Calculated properties

With PET-MAD-S 1.6 (machine-learned potential), we obtain for ordered InGa0.5Al0.5Se3 in R3 (uniaxial [11-20] strain of -1%) an energy difference ΔE with respect to the unstrained lattice of 0.531 meV/atom and a longitudinal stress in uniaxial tension (+) or compression (−) of -0.742 GPa.

With AM05, we obtain for zinc-blende CdS (uniaxial [111] strain of +1%) (remark: without LO-TO splitting) a highest-frequency Γ mode without LO–TO splitting of 234 1/cm. Experiment gives CdS (F-43m) a highest zone-centre phonon of 246 cm⁻¹ (film, 4.1 nm, 100 K, in situ resonant Raman).

With GFN1-xTB (tight binding), we obtain for R8 Si in R-3 a compression modulus of 72 GPa. Experiment gives Si (R-3) a bulk modulus of 108 GPa (Si-XII (r8), pressure derivative fixed at 5, compression).

Calculations on S2 V1 in P-3m1 with LDA yield a formation energy per atom of -1.07 eV/atom.

Calculations on Mo1 N2 Zr1 in P-6m2 with LDA yield an atomic volume of 10.7 Å³ per atom.

Calculations on a two-dimensional structure of Hf1 Se6 Ti1 Zr1 (isotropic in-plane strain of +1.5%) with LAK yield an energy difference ΔE with respect to the unstrained lattice of 4.717 meV/atom and an avg. in-plane σ_2D (tension > 0) of 1.225 N/m.

With PBEsol, we obtain for elpasolite Rb2KScF6 a CBM effective mass of 0.52 m₀.

With PBE, we obtain for Fe1 Mn1 Ni1 Pt1 in Pmmm a magnetic moment per atom of 0.00 Bohr magnetons per atom.

With rev-vdW-DF2, we obtain for In2Ga3N3As2 in R3m a formation energy per atom of -0.15 eV/atom.

Calculations on ordered W0.75Mo0.25S2 in Imm2 with GFN1-xTB (tight binding) yield an atomic volume of 17.2 Å³ per atom.

With MACE-MPA-0+D3(BJ) (machine-learned potential), we obtain for Al2 Ga6 N1 P7 in Pm (+0.8% (100) biaxial strain) an energy difference ΔE with respect to the unstrained lattice of 1.225 meV/atom and a mean biaxial stress (tension positive) of 1.283 GPa.

With PBEsol, we obtain for wurtzite AlAs in P63mc a min. optical phonon freq. at Γ (imag. as negative) of 67.13 1/cm, a mean clamped-ion dielectric constant of 9.542 and a long-wavelength index of refraction (isotropic average) of 3.089. Experiment gives AlAs (F-43m) a refractive index of 3.2 (300 K). Experiment gives AlAs (zinc-blende, F-43m) an electronic permittivity of 8.2.

With PBE, we obtain for CdTi4P4S in I4/mmm (at 4 GPa) a density of states within about 0.2 eV of the Fermi energy of 0.682 states/eV per atom.

With GW (G0W0 from PBEsol), we obtain for Cs2 F2 H2 Mg1 in I4/mmm a computed energy band gap of 6.23 eV.

With GW (G0W0 from PBE), we obtain for As1 In3 P2 in P3m1 a computed smallest direct gap of 0.601 eV.

Calculations on willemite-II Si3N4 in I-43d (uniaxial [111] strain of +1%) with r²SCAN yield an energy difference ΔE with respect to the unstrained lattice of 1.590 meV/atom and a longitudinal stress in uniaxial tension (+) or compression (−) of 5.312 GPa.